Task: estimate the r2SCAN meta-GGA result for Hf₆ON₂ [P3̄1m].
Answer: volume per atom 15 Å³ per atom

Q: What does r2SCAN meta-GGA give for FePd2Pt5 [P4/mmm]?
A: The volume per atom is 15 Å³ per atom.

Q: What does r2SCAN meta-GGA give for LiPt3Be2 [P4/mmm]?
A: The volume per atom is 12 Å³ per atom.

Task: estimate the HSE06 hybrid DFT result for MnV2O5 [Cmcm].
Answer: volume per atom 13 Å³ per atom

Q: What does r2SCAN meta-GGA give for Rh₄GeSb₃ [Pm]?
A: The volume per atom is 18 Å³ per atom.

Q: What does r2SCAN meta-GGA give for Sc₇Cl₁₂ [R3̄]?
A: The volume per atom is 23 Å³ per atom.

Task: estimate the r2SCAN meta-GGA result for Al₂CaSi₂ [P3̄m1].
Answer: volume per atom 21 Å³ per atom
Measurements on Al2CaSi2 (P-3m1) find a volume of 21.11 Å³/atom (diffraction).

Q: What does r²SCAN+rVV10 give for HgZn2Se3 [Cc]?
A: The volume per atom is 24 Å³ per atom.

Q: What does r²SCAN+U give for CrCuO₄ [P1̄]?
A: The volume per atom is 12 Å³ per atom.

Task: estimate the r2SCAN meta-GGA result for AlZnNa [Imma].
Answer: volume per atom 19 Å³ per atom

Task: estimate the r2SCAN meta-GGA result for ZrNb5C5 [C2/m].
Answer: volume per atom 12 Å³ per atom

Q: What does r2SCAN meta-GGA give for TiAl4C4 [P-3m1]?
A: The volume per atom is 11 Å³ per atom.

Task: estimate the r2SCAN meta-GGA result for Mn₄TbSi₂ [Cmmm].
Answer: volume per atom 16 Å³ per atom

Task: estimate the r²SCAN+U result for Ni3WO6 [R-3].
Answer: volume per atom 11 Å³ per atom

Task: estimate the r2SCAN meta-GGA result for GaPt₃B [Cmcm].
Answer: volume per atom 14 Å³ per atom

Task: estimate the HSE06+D3 result for InBi₃Se₆ [R3m].
Answer: volume per atom 26 Å³ per atom

Q: What does r2SCAN meta-GGA give for La₅B₂N₆ [C2/m]?
A: The volume per atom is 16 Å³ per atom.
As measured, it has a volume of 15.60 Å³/atom (diffraction).

Q: What does r2SCAN meta-GGA give for PdMgY [P6̄2m]?
A: The volume per atom is 22 Å³ per atom.

Task: estimate the r²SCAN+rVV10 result for Rb₇O₂Br₃ [I4/mmm].
Answer: volume per atom 34 Å³ per atom

Q: What does r²SCAN+rVV10 give for Zr₃HfO₈ [P1]?
A: The volume per atom is 11 Å³ per atom.

Q: What does r2SCAN meta-GGA give for Mn₂Gd₂Si₂C [C2/m]?
A: The volume per atom is 17 Å³ per atom.

Task: estimate the r2SCAN meta-GGA result for Pt₈Ce₂B [Amm2].
Answer: volume per atom 18 Å³ per atom

Q: What does r2SCAN meta-GGA give for Ti₂Pb₂K₂O₇ [P3̄]?
A: The volume per atom is 19 Å³ per atom.

Task: estimate the r²SCAN+rVV10 result for GaMgCuSe₃ [Cm].
Answer: volume per atom 23 Å³ per atom